DFT results

anti-Ruddlesden-Popper Ca4OSb2 | r2SCAN+rVV10 (remark: without LO-TO splitting) | highest phonon wavenumber at q = 0 (without LO–TO splitting) 353 1/cm
zinc oxide [Pm-3n] | DFT (r2SCAN) (remark: without LO-TO splitting) | highest phonon wavenumber at q = 0 (without LO–TO splitting) 664 1/cm; vs experiment: ZnO (P63mc): highest zone-centre phonon 551.7 cm⁻¹ (single crystal, 10 K, inelastic neutron scattering)
hexagonal sodium antimonide [P63/mmc] | r2SCAN+rVV10 (remark: without LO-TO splitting) | highest phonon wavenumber at q = 0 (without LO–TO splitting) 206 1/cm
Nowotny–Juza lithium zinc nitride | DFT (r2SCAN) (remark: without LO-TO splitting) | highest phonon wavenumber at q = 0 (without LO–TO splitting) 479 1/cm
magnesium fluoride [I41/amd] | DFT (r2SCAN) (remark: without LO-TO splitting) | highest phonon wavenumber at q = 0 (without LO–TO splitting) 531 1/cm; vs experiment: MgF2 (P42/mnm): highest zone-centre phonon 515 cm⁻¹ (polarized Raman scattering at room temperature)
AlF6Y [R-3] | DFT (r2SCAN) (remark: without LO-TO splitting) | highest phonon wavenumber at q = 0 (without LO–TO splitting) 641 1/cm
Cd3Ge3O12Sc2 garnet | DFT (r2SCAN) (remark: without LO-TO splitting) | highest phonon wavenumber at q = 0 (without LO–TO splitting) 827 1/cm
RbBi2F7 [Cmcm] | DFT (r2SCAN) (remark: without LO-TO splitting) | highest phonon wavenumber at q = 0 (without LO–TO splitting) 469 1/cm
GaNaS2 [I4/mcm] | DFT (r2SCAN) (remark: without LO-TO splitting) | highest phonon wavenumber at q = 0 (without LO–TO splitting) 397 1/cm
Be7SiN6 [P31m] | DFT (r2SCAN) (remark: without LO-TO splitting) | highest phonon wavenumber at q = 0 (without LO–TO splitting) 1105 1/cm
beta-lithium sodium sulfate | DFT (r2SCAN) (remark: without LO-TO splitting) | highest phonon wavenumber at q = 0 (without LO–TO splitting) 1219 1/cm
Cs2F5Ga [P4/mmm] | DFT (r2SCAN) (remark: without LO-TO splitting) | highest phonon wavenumber at q = 0 (without LO–TO splitting) 508 1/cm
Ga3S4 [Pnnm] | DFT (r2SCAN) (remark: without LO-TO splitting) | highest phonon wavenumber at q = 0 (without LO–TO splitting) 444 1/cm
delafossite BCuO2 | hybrid DFT (HSE06) (remark: without LO-TO splitting) | highest phonon wavenumber at q = 0 (without LO–TO splitting) 944 1/cm
K2PtSe2 [Immm] | r2SCAN+rVV10 (remark: without LO-TO splitting) | highest phonon wavenumber at q = 0 (without LO–TO splitting) 219 1/cm
HfRaS3 [I4/mcm] | DFT (r2SCAN) (remark: without LO-TO splitting) | highest phonon wavenumber at q = 0 (without LO–TO splitting) 444 1/cm